Simulation summary

1. potassium cadmium phosphide (K4CdP2) (R-3m, No. 166): HSE06@PBE calculated smallest valence-to-conduction band gap at the same k-point 1.493 eV
2. 3R-WS2 (R3m), -2% biaxial strain in the (10-10) plane: PBE+D3(BJ) calculated smallest valence-to-conduction band gap at the same k-point 1.986 eV [lab value: unstrained WS2 (3R, R3m): smallest direct gap 2.06 eV (77 K, A exciton transition energy, exciton binding not added)]
3. SnGe3O8 (Cmmm, No. 65), -4.5% uniaxial deformation along [001]: WC calculated smallest valence-to-conduction band gap at the same k-point 1.225 eV
4. geikielite (MgTiO3) (R-3), at 9 GPa: PBEsol calculated smallest valence-to-conduction band gap at the same k-point 3.733 eV [lab value: MgTiO3 (R-3) at ambient pressure: band gap 3.7 eV (298 K)]
5. magnesium monoxide (Fm-3m, No. 225), under biaxial strain of +2.4% in the (001) plane: PBE calculated smallest valence-to-conduction band gap at the same k-point 4.400 eV [lab value: unstrained MgO (Fm-3m): band gap 7.8 eV (direct)]
6. KCaZrTaO6 (F-43m): PBEsol calculated smallest valence-to-conduction band gap at the same k-point 2.687 eV
7. sodium tantalum oxide (NaTa3O8) (Pmmn, No. 59), +2.4% uniaxial deformation along [010]: PBEsol calculated smallest valence-to-conduction band gap at the same k-point 3.140 eV
8. In4S3Se3 (R32, No. 155), ε_biax = -3.6% in the (10-10) plane, all other strains zero: r2SCAN calculated smallest valence-to-conduction band gap at the same k-point 0.764 eV
9. Sc2PbB2Se7 (R32, No. 155): r2SCAN calculated smallest valence-to-conduction band gap at the same k-point 2.200 eV
10. Al4Se3S (P3m1, No. 156), +1% uniaxial deformation along [11-20]: HSE06 calculated smallest valence-to-conduction band gap at the same k-point 3.002 eV
11. indium gallium arsenide (InGaAs2) (Cm, No. 8), uniaxial [010] strain of +1.6%, laterally clamped: r2SCAN calculated smallest valence-to-conduction band gap at the same k-point 0.312 eV [lab value: unstrained Ga0.5In0.5As (alloy, F-43m): band gap 0.75 eV]
12. ferroelectric orthorhombic hafnium(IV) oxide: PBEsol calculated smallest valence-to-conduction band gap at the same k-point 4.665 eV [lab value: HfO2 (monoclinic, P21/c): smallest direct gap 5.61 eV (powder, 300 K, diffuse reflectance)]